Experiment gives B2Mg (P6/mmm) a formation enthalpy of -13.3 kcal/mol (298 K). We ran vdW-DF3-opt2 on AlB2-type B2Mg (P6/mmm, hexagonal) and found that its formation energy per atom is -0.15 eV atom⁻¹.
When Cr2O12S3 (R-3) is measured, a = 8.132, c = 21.943 Å (hexagonal). When Cr2O12S3 (R-3, rhombohedral) is calculated with HSEsol, the lattice parameter a is 8.113 angstrom and the unit cell dimension c is 21.885 angstrom.
Measurements on C (Fd-3m) find a volume of 5.67 Å³/atom (293 K, diffraction). We ran HSEsol on C (Fd-3m) and found that its volume is 5.5 A^3/atom.
Measurements on InTaO4 (P2/c) find a bulk modulus of 179 GPa (powder, X-ray diffraction under pressure). We ran r²SCAN on wolframite InTaO4 (P2/c) and found that its bulk elastic modulus is 190 GPa.